Computed values

## orthorhombic NbZrGe₂S₈ (space group Immm)
PBEsol results
calculated bandgap: 0.00 eV

## orthorhombic Ru₂Cl₅Br (space group Amm2)
r²SCAN+rVV10 results
calculated bandgap: 0.00 eV

## trigonal Bi₂Mg₂Ca (space group P3̄m1), -0.5% strain applied along the [11̄00] axis
r²SCAN0 results
calculated bandgap: 2.00 eV

## cubic europium(II) telluride (EuTe) (space group Fm3̄m)
PBEsol+U results
calculated bandgap: 0.00 eV
measured: optical gap = 2.0 eV (300 K, absorption edge, Eu 4f to 5d)

## tetragonal NiBaS₂ (space group P4/nmm)
revPBE results
calculated bandgap: 0.00 eV

## monoclinic H₂CoO₂ (space group C2/m)
PBE0 results
calculated bandgap: 4.55 eV

## trigonal PtSnS₄ (space group P3̄m1)
r²SCAN+rVV10 results
calculated bandgap: 0.80 eV

## monoclinic Al₃InSc₄N₈ (space group C2/m)
HSE06 results
calculated bandgap: 2.17 eV

## TiRu3Al6 (space group Amm2), at 10 GPa
PBEsol results
calculated bandgap: 0.00 eV

## tetragonal SnZrBa₂O₆ (space group P4/mmm)
r2SCAN results
calculated bandgap: 2.99 eV
measured: BaZr0.5Sn0.5O3 (alloy, Pm-3m): band gap = 4.2 eV (UV-vis diffuse reflectance at room temperature)

## orthorhombic Sn₄GeSi₃ (space group Pmm2), under biaxial strain of +2.4% in the (010) plane
HSE06 results
calculated bandgap: 0.20 eV

## LiI (space group Fm-3m), at 1 GPa
PBE results
calculated bandgap: 4.36 eV
measured: LiI (NaCl structure, Fm-3m) at ambient pressure: band gap = 6.1 eV

## monoclinic SnGeSi₂O₈ (space group Pm), under biaxial strain of -0.75% in the (100) plane
r2SCAN results
calculated bandgap: 3.26 eV

## trigonal GaIn₂N₂As (space group P3m1)
HSE06 results
calculated bandgap: 0.00 eV

## InScN2 (space group R3m)
HSE06 results
calculated bandgap: 1.83 eV

## CdSnO3 (space group Pnma)
HSE06 results
calculated bandgap: 2.50 eV
measured: band gap = 3.0 eV (powder)